First-principles data

* monoclinic Co2Te3 (C2/m, No. 12): r2SCAN+rVV10 atomic volume 22.0 Å3/atom
* monoclinic SnAuMnNbSi (Cm, No. 8): r2SCAN atomic volume 18.9 Å3/atom
* Cu4IrO4 (Fmmm): r2SCAN atomic volume 11.0 Å3/atom
* Mg4Mn3Ga3 (Cmmm): r2SCAN atomic volume 17.6 Å3/atom
* trigonal ZnIrRh2MgY (P3m1, No. 156): r2SCAN atomic volume 15.9 Å3/atom
* triclinic ScPt2CuO6 (P-1, No. 2): r2SCAN atomic volume 11.2 Å3/atom
* GaB (Fmmm): r2SCAN atomic volume 11.9 Å3/atom
* CaTi5Ag (P21/m): r2SCAN atomic volume 20.4 Å3/atom
* Cu3Ni4O7 (P1): r2SCAN+U atomic volume 9.4 Å3/atom
* CuGaMoO5 (Pca21): r2SCAN atomic volume 11.2 Å3/atom
* monoclinic CrAu2PtO6 (P2, No. 3): r2SCAN+U atomic volume 12.2 Å3/atom
* tetragonal Mg2O (P4/nmm, No. 129): r2SCAN atomic volume 13.5 Å3/atom
* Y3AlN4 (Cmcm): r2SCAN atomic volume 13.8 Å3/atom
* tetragonal PdNiBa2O5 (P4/nmm, No. 129): r2SCAN+U atomic volume 14.5 Å3/atom
* Nd2AlMoO6 (P21/c): r2SCAN atomic volume 11.9 Å3/atom
* TlTi2O2 (I4/mmm): r2SCAN atomic volume 14.7 Å3/atom
* Y4Co19Ir (P-6m2): r2SCAN atomic volume 14.0 Å3/atom
* La2PdSiO6 (Pmma): r2SCAN atomic volume 13.3 Å3/atom
* TaSi (P-6m2): r2SCAN atomic volume 15.8 Å3/atom
* rhombohedral TiHfN2 (R-3m, No. 166): r2SCAN atomic volume 10.6 Å3/atom
* orthorhombic SnV3 (Cmcm, No. 63): r2SCAN atomic volume 15.5 Å3/atom [measured: SnV3 (Pm-3n): volume 15.39 Å³/atom (diffraction)]
* monoclinic Al3ScO6 (C2/c, No. 15): r2SCAN atomic volume 10.2 Å3/atom
* Cd3CoCr8S16 (P63mc): r2SCAN atomic volume 18.8 Å3/atom
* Cu8In6RhSnO16 (R-3m): r2SCAN atomic volume 13.5 Å3/atom
* HfPdSi (Pnma): r2SCAN atomic volume 16.0 Å3/atom [measured: volume 16.05 Å³/atom (diffraction)]
* monoclinic FeAgF5 (C2/c, No. 15): r2SCAN+U atomic volume 14.2 Å3/atom
* ZnGa2SiN4 (Cmc21): r2SCAN atomic volume 10.8 Å3/atom
* monoclinic HfLaSbO6 (P2/c, No. 13): r2SCAN+rVV10 atomic volume 13.1 Å3/atom
* rhombohedral Al2BaO4 (R-3, No. 148): r2SCAN atomic volume 13.8 Å3/atom [measured: Al2BaO4 (P6322): volume 14.82 Å³/atom (diffraction)]
* rhombohedral Mn3Re4Er2B6 (R-3m, No. 166): r2SCAN atomic volume 12.3 Å3/atom
* orthorhombic SnCu4O4 (Immm, No. 71): r2SCAN+rVV10 atomic volume 12.9 Å3/atom
* monoclinic VNb3TiTe4 (Cm, No. 8): r2SCAN atomic volume 22.1 Å3/atom